Simulation summary

In the lab, Au2Mn (I4/mmm) shows a saturation moment per atom of 1.13 μB (tetragonal, in a saturating field, field-induced ferromagnetic state, fields up to 300 kOe, pulsed-field magnetization). At the DFT (PBE) level, Au$_{2}$Mn (space group #139) shows a magnetization M of 1.35 μB per atom.
According to DFT (PBE), ordered W$_{0.5}$Mo$_{0.5}$O$_{3}$ (space group #35) has a lattice parameter a of 10.80 Å, a lattice parameter b of 10.83 Å, a c of 3.945 Å, a mass density of 5.409 g/cc, a mean nearest-neighbour distance of 1.784 Å and a minimum first-shell coordination distance d$_{min}$ of O of 1.736 Å.
At the DFT (PBEsol) level, SnTiMg$_{4}$O$_{8}$ (space group #216) shows a hole conductivity effective mass (directional harmonic mean) of 0.991 mₑ, a G$_{VRH}$ of 75.87 GPa, a VRH Young's modulus of 195.9 GPa, a C$_{11}$ of 230.1 GPa and a C$_{12}$ of 119.2 GPa.
Experimentally, unstrained ZrV2 (Fd-3m) has a volume of 17.23 Å³/atom (diffraction). At the DFT-LDA level, C15 ZrV2 (space group Fd-3m) (-1.2% biaxial strain in the (001) plane) shows a cell volume per atom of 15.4 A^3/atom.
At the DFT (PBE) level, Al$_{3}$SbAs$_{2}$O$_{12}$ (space group #5) (at the lattice parameters of Al$_{3}$As$_{2}$PO$_{12}$) shows a calculated band gap of 3.19 eV.
In the lab, FeI3O9 (phase not stated) shows a density of 4.8 g/cm³ (293 K). At the DFT (PBE) level, FeI$_{3}$O$_{9}$ (space group #173) (remark: not the ground state) shows a lattice parameter a of 9.335 Å, a c of 5.410 Å, a mass density of 4.722 g/cc, a mean nearest-neighbour distance of 1.852 Å, a minimum first-shell coordination distance d$_{min}$ of O of 1.802 Å and a first-shell O bond distance (max.) of 2.041 Å.
According to AM05, AuPtLa$_{2}$ (space group #38) (strained +1.2% in shear between [010] and [100]) has a D(E) averaged from about 0.2 eV below to about 0.2 eV above E$_{F}$ of 0.808 states/eV per atom, an energy difference ΔE with respect to the unstrained lattice of 0.441 meV per atom and a shearing stress (τ) of 0.466 GPa.
Measurements on K2SeBr6 (Fm-3m) at ambient pressure find a volume of 30.91 Å³/atom (diffraction). At the DFT (PBE) level, K$_{2}$SeBr$_{6}$ (space group #225) (under 2 GPa pressure) shows a cell volume per atom of 30.1 A^3/atom.
At the PET-OMat-S+D3(BJ) (machine-learned potential) level, Be$_{3}$B$_{2}$O$_{6}$ (space group #136) (-2% uniaxial deformation along [100]) shows a cell volume per atom of 6.9 A^3/atom.
According to r2SCAN meta-GGA, cubic perovskite BaRuO3 (space group Pm-3m) has a D(E) averaged from about 0.2 eV below to about 0.2 eV above E$_{F}$ of 0.252 states/eV per atom, a spin polarisation of the electronic states near the Fermi level of -50.77 % and a maximum local spin moment of 1.651 Bohr magnetons.
According to DFT-LDA, ordered Sn$_{0.75}$Si$_{0.25}$Se$_{2}$ (space group #12) has a cell volume per atom of 24.7 A^3/atom.
According to revPBE, ZrHf$_{2}$SiO$_{8}$ (space group #119) (remark: doubtful: it includes the strain energy of another functional's geometry) has a ΔE$_{f}$ of -3.01 eV/atom.
At the DFT (PBEsol) level, tetragonal Ni$_{2}$BaAs$_{2}$ (space group #139) (ε$_{biax}$ = +2.25% in the (001) plane, all other strains zero) shows a total density of states (TDOS) at E$_{F}$ of 0.732 states/eV per atom, an energy difference ΔE with respect to the unstrained lattice of 9.679 meV per atom and a ⟨σ$_{∥}$⟩ (tension positive) of 3.544 GPa.
According to HSE06@PBE, Au$_{4}$LaRbO$_{8}$ (space group #82) (biaxially strained by -3.6% in the (001) plane) has a calculated direct band gap of 3.084 eV.
According to DFT (PBE), B$_{5}$AlN$_{6}$ (space group #146) (+1% uniaxial deformation along [0001]) has a cell volume per atom of 6.7 A^3/atom.
Experiment gives Al (Fm-3m) a shear modulus of 25.5 GPa (fcc), a Young's modulus of 69 GPa (wire), a Poisson's ratio of 0.35 (refined aluminium) and a longitudinal speed of sound of 6.4 km/s (plate (bulk) velocity). At the DFT (PBE) level, Al (space group Fm-3m) shows a D(E) averaged from about 0.2 eV below to about 0.2 eV above E$_{F}$ of 0.394 states/eV per atom, a total energy relative to the hexagonal close-packed (A3) phase of -32.96 meV per atom, a G$_{VRH}$ of 36.51 GPa, a VRH Young's modulus of 95.89 GPa, a Poisson's ratio (Hill) of 0.313 and an isotropic aggregate V$_{P}$ of 6.996 km/s.